Simulation summary

Experimentally, BiPO4 (P21/m) has a volume of 13.44 Å³/atom (diffraction). monazite-type BiPO4 (space group P21/c) was studied in PBEsol, where its average volume per atom equals 12 Å^3/atom.
Ag2Ni3Sn2 (space group Cm) was studied in MACE-MPA-0 (machine-learned potential), where its average volume per atom equals 17 Å^3/atom.
Sn$_3$GeSi$_2$ (space group P3m1, #156) ((10-10) biaxial strain, ε = -0.5%) was studied in PBE, where its average volume per atom equals 28 Å^3/atom.
Ga$_5$AlP$_6$ (space group C222, #21) ((001) biaxial strain, ε = +1.2%) was studied in PBEsol, where its average volume per atom equals 20 Å^3/atom.